When trigonal ordered Mg0.125Zn0.875O [P3m1, no. 156] (-3% isotropic strain within the (0001) plane) is calculated with MACE-MPA-0 (machine-learned potential), the volume is 12.0 Å3/atom.
We ran DFT (PBEsol) on monoclinic CaBiTe3 [C2/m, no. 12] and found that its volume is 39.4 Å3/atom.
We ran PET-OMat-S (machine-learned potential) on tetragonal ordered Na0.5Li0.5ScTe2 [I-4, no. 82] and found that its volume is 37.0 Å3/atom.
We ran SCAN on hexagonal AgAuAl2O4 [P-6m2, no. 187] (5 GPa) and found that its volume is 10.7 Å3/atom.
When AuCuSc2Te4 [I-42m] is calculated with HSE06 hybrid DFT, the volume is 31.9 Å3/atom.
When tetragonal AgAu5Zn2 [I4/mmm, no. 139] is calculated with HISS, the volume is 16.7 Å3/atom.
We ran DFT (PBEsol) on V3Ru [Cmcm] and found that its volume is 12.9 Å3/atom.
We ran r2SCAN meta-GGA on Ba2AgCuTe2F2 [P-4m2] and found that its volume is 24.1 Å3/atom.
We ran r2SCAN+D3(BJ) on rhombohedral ordered Cd0.2Zn0.8Se [R3m, no. 160] (-1.5% isotropic strain within the (0001) plane) and found that its volume is 23.0 Å3/atom.
When triclinic ordered LiVSe2.5S0.5 [P1, no. 1] is calculated with r2SCAN meta-GGA, the volume is 25.4 Å3/atom.
We ran AM05 on orthorhombic PdIn [Pnma, no. 62] and found that its volume is 17.7 Å3/atom.
We ran DFT (PBEsol) on orthorhombic NaIn2Cl3 [Immm, no. 71] and found that its volume is 27.6 Å3/atom.
We ran PET-OMAD-S (machine-learned potential) on tetragonal CuNb2Sb3 [P-4m2, no. 115] and found that its volume is 19.3 Å3/atom.
We ran optPBE-vdW on Nb3Ru6InGa2 [Immm] and found that its volume is 15.4 Å3/atom.
We ran r2SCAN meta-GGA on rhombohedral ordered PbS0.2Se0.8 [R3m, no. 160] and found that its volume is 37.3 Å3/atom.
We ran r2SCAN meta-GGA on CsTlO2 [R-3m] and found that its volume is 18.3 Å3/atom.
When orthorhombic LaAuZn2Ge [Fmm2, no. 42] is calculated with HSE06 hybrid DFT, the volume is 20.4 Å3/atom.
We ran DFT (PBEsol) on LaRhP [I41md] and found that its volume is 19.9 Å3/atom.
We ran PET-OMAD-S+D3(BJ) (machine-learned potential) on Cd2HgIn3Sb3S3 [Cm] and found that its volume is 28.8 Å3/atom.
We ran HSE06 hybrid DFT on AgAlS2 [P3m1] (-2.4% biaxial strain in the (11-20) plane) and found that its volume is 17.9 Å3/atom. In experiments on unstrained AgAlS2 (P3m1), the volume is 18.14 Å³/atom (diffraction).
We ran r2SCAN meta-GGA on Ti5V3 [P4/mmm] and found that its volume is 15.7 Å3/atom.
When ZnCd3STe3 [Cm] is calculated with Stillinger-Weber (force field), the volume is 30.0 Å3/atom.
We ran HSE06 hybrid DFT on cubic NiSi2 [Fm-3m, no. 225] and found that its volume is 13.0 Å3/atom. As measured, it has a volume of 13.17 Å³/atom (diffraction).
We ran r2SCAN meta-GGA on hexagonal Ti2ZrMoN4 [P-6m2, no. 187] and found that its volume is 10.4 Å3/atom.
When tetragonal CaC2 [P4_2/mnm, no. 136] is calculated with DFT-LDA, the volume is 16.2 Å3/atom. When CaC2 (P-1) is measured, the volume is 16.32 Å³/atom (diffraction).
We ran DFT-LDA on L21 TiCo2Ge (+2% isotropic strain within the (110) plane) and found that its volume is 11.9 Å3/atom.
When KInH2F4 [I422] is calculated with DFT-LDA, the volume is 13.0 Å3/atom.
When tetragonal ZrCuGe2 [P4/nmm, no. 129] is calculated with HSE12s, the volume is 16.5 Å3/atom.
We ran HSE12s on orthorhombic Zr5In3 [Cmmm, no. 65] and found that its volume is 22.3 Å3/atom.
When CsCl3 [R-3m] is calculated with MACE-MPA-0 (machine-learned potential), the volume is 35.2 Å3/atom.
We ran DFT (PBEsol) on orthorhombic ordered Mg0.4Cd0.6S0.2Se0.8 [Imm2, no. 44] and found that its volume is 26.6 Å3/atom.
We ran r2SCAN meta-GGA on trigonal AuCuAg [P3m1, no. 156] and found that its volume is 15.6 Å3/atom.